When unstrained MgMoN2 (P63/mmc) is measured, the volume is 9.68 Å³/atom (298 K, diffraction). When MgMoN2 (space group P63/mmc) (+1% uniaxial strain along [11-20]) is calculated with HSE06, the atomic volume is 9.6 Å³/atom. When PdAu (space group R-3m) is calculated with r2SCAN+rVV10, the N(E) within ~0.2 eV of EF is 0.630 states/eV per atom and the mean magnitude of the group velocity on the Fermi surface is 5.192 10⁵ m/s. When Sr2CuPd3P4 (space group P-4m2) (-1.5% equibiaxial strain in (001)) is calculated with MS1 (remark: doubtful), the N(E) within ~0.2 eV of EF is 0.328 states/eV per atom. When PbCd2SeTe2 (space group P3m1) is calculated with PET-OMAD-S (machine-learned potential), the atomic volume is 35.4 Å³/atom. We ran LDA on Pd2Ni2GeTi (space group P4mm) and found that its N(E) within ~0.2 eV of EF is 0.408 states/eV per atom. We ran LDA on CsRbK4Br6 (space group C2/m) and found that its atomic volume is 34.4 Å³/atom. When SnReS4 (space group C2/m) (at 4 gigapascals) is calculated with rVV10, the N(E) within ~0.2 eV of EF is 0.613 states/eV per atom and the largest local magnetic moment (spin contribution) is 0.000 μB. When RuMo3 (space group P21/m) is calculated with vdW-DF-cx, the N(E) within ~0.2 eV of EF is 0.949 states/eV per atom. We ran rev-vdW-DF2 on ordered TaSe0.25S2.75 (space group Pm) (+2% equibiaxial strain in (010)) and found that its theoretical electronic band gap is 0.00 eV. When a sheet of Sb2S3 (+1.6% uniaxial strain along a shortest lattice vector) is calculated with r²SCAN, the ionization potential is 5.70 eV. We ran DD-RSH-CAM on ordered Mg0.5Cd0.5Te (space group P-4m2) and found that its theoretical lowest direct bandgap is 2.648 eV. We ran LDA on LiNiI4 (space group P2/m) and found that its N(E) within ~0.2 eV of EF is 0.749 states/eV per atom, its spin polarization near EF is 10.36 % and its largest local magnetic moment (spin contribution) is 0.514 μB. We ran HSE06 on LiSc2RuO6 (space group C2/m) and found that its largest local magnetic moment (spin contribution) is 2.157 μB. When Ag2CuAsSe4 (space group Fmm2) is calculated with LDA, the theoretical electronic band gap is 0.00 eV. We ran HSE06 on MgC2 (space group P42/mnm) (+1.5% (110) biaxial strain, out-of-plane dimension fixed) and found that its electron effective mass m* is 0.42 m0. When Ti5Au7 (space group C2/m) is calculated with TM, the N(E) within ~0.4 eV of EF is 0.841 states/eV per atom, the spin polarization near EF is 4.54 % and the largest local magnetic moment (spin contribution) is 0.689 μB.